Computed values

* CdMgS2 (R3m, rhombohedral): HSE06+D3 calculated min. direct gap 3.07 eV, volumetric mass density 3.61 g/cc, energy relative to competing phases 63 meV/atom
* SnGeS2 (P2_1/m, monoclinic): HSE calculated min. direct gap 1.79 eV
* MnPo7O16 (C2, monoclinic): HSE calculated min. direct gap 2.46 eV
* HfTi2O6 (Pbcn): HSE calculated min. direct gap 4.92 eV, calculated electronic band gap Eg with SOC included 4.90 eV, volumetric mass density 6.56 g/cc, energy relative to competing phases 21 meV/atom
* SnRb2Cl2F2 (Pnma, orthorhombic): r2SCAN+rVV10 calculated min. direct gap 4.54 eV
* Mo4Sb6Te17 (P312, trigonal): HSE calculated min. direct gap 1.06 eV
* Ni2O3 (C2/m): HSE calculated min. direct gap 2.43 eV, volumetric mass density 5.42 g/cc, energy relative to competing phases 188 meV/atom [experiment: Ni2O3 (phase not stated): density 4.84 g/cm³]
* GaZn2HgCu3GeTe8 (P-4, tetragonal): HSE calculated min. direct gap 0.73 eV, volumetric mass density 6.11 g/cc, energy relative to competing phases 8 meV/atom
* hafnium monoxide (P-62m, hexagonal): HSE calculated min. direct gap 0.48 eV
* LiSiP3 (P-42_1m, tetragonal): HSE calculated min. direct gap 1.50 eV, volumetric mass density 2.25 g/cc
* SiS (Pnma): HSE calculated min. direct gap 1.39 eV
* ScAsSe2S (Pnma): HSE calculated min. direct gap 1.91 eV
* anorpiment (arsenic trisulfide): r2SCAN+D4 calculated min. direct gap 2.31 eV [experiment: As2S3 (phase not stated): smallest direct gap 2.8 eV (single crystal, absorption)]
* KBa2GaO4 (Pnma): HSE calculated min. direct gap 4.99 eV
* CsGeBi (C222_1, orthorhombic): r2SCANh calculated min. direct gap 2.26 eV, volumetric mass density 5.65 g/cc, energy relative to competing phases 47 meV/atom
* Li2ZnGeSe4 (I-4): GGA-PBEsol calculated min. direct gap 1.84 eV [experiment: Li2ZnGeSe4 (Pc): band gap 2.5 eV (powder, diffuse reflectance)]
* CrCoMgS4 (Imma, orthorhombic): HSE calculated min. direct gap 1.99 eV
* HgBeSi2As4 (I-4, tetragonal): HSEsol calculated min. direct gap 1.81 eV, calculated electronic band gap Eg with SOC included 1.48 eV, volumetric mass density 5.64 g/cc, energy relative to competing phases 34 meV/atom
* Cu4Ge2HI4Br (P-3m1, trigonal): HSE06+D3 calculated min. direct gap 1.34 eV, calculated electronic band gap Eg with SOC included 1.21 eV, volumetric mass density 5.59 g/cc, energy relative to competing phases 47 meV/atom
* CuBS2 (Cc, monoclinic): HSE calculated min. direct gap 2.05 eV [experiment: CuBS2 (I-42d): band gap 3.61 eV (powder, UV-Vis diffuse reflectance)]
* full-Heusler SnZrRu2: HSE calculated min. direct gap 0.53 eV
* Cs2BaW2O8 (C2/c): HSE calculated min. direct gap 6.58 eV, calculated electronic band gap Eg with SOC included 6.58 eV
* Ga2Se5 (I4/m, tetragonal): HSE calculated min. direct gap 2.39 eV, volumetric mass density 4.95 g/cc, energy relative to competing phases 59 meV/atom
* SiC3 (P42/nmc): HSE calculated min. direct gap 2.40 eV